Calculated properties

cubic Ir2Cu [Fm-3m, #225], at 20 GPa; GGA-PBEsol; volume: 13.9 Å³/atom
Sn5STe4 [I4/mmm]; PET-MAD-S 1.6 (machine-learned potential); volume: 31.1 Å³/atom
tetragonal KCo2Se2 [I4/mmm, #139]; GGA-PBEsol; volume: 18.9 Å³/atom
monoclinic WSSe [Cm, #8], +3% uniaxial strain along [010]; PBE+D3(BJ); volume: 19.0 Å³/atom
monoclinic In2PtBi2 [C2/c, #15]; PET-OMat-S (machine-learned potential); volume: 26.5 Å³/atom
rhombohedral In3Ga4N2As5 [R3m, #160]; GGA-PBEsol; volume: 21.4 Å³/atom
orthorhombic YNiC2 [Amm2, #38]; PET-OMat-S (machine-learned potential); volume: 12.2 Å³/atom
rhombohedral TlNdTe2 [R-3m, #166]; GGA-PBEsol; volume: 34.4 Å³/atom
tetragonal TiCo2Al [P4/mmm, #123], -1.5% uniaxial strain along [001]; SevenNet-0 (machine-learned potential); volume: 12.3 Å³/atom
tetragonal BaTiO3; r2SCAN+rVV10+SOC; volume: 12.8 Å³/atom [experiment: volume 12.85 Å³/atom (diffraction)]
4H-SiC [P63mc], +2.25% biaxial strain in the (0001) plane; MEAM (force field); volume: 10.8 Å³/atom [experiment: unstrained SiC (R3m): volume 10.36 Å³/atom (diffraction)]
cubic Sr6N2BiAs [Fm-3m, #225]; PET-OMAD-S (machine-learned potential); volume: 26.6 Å³/atom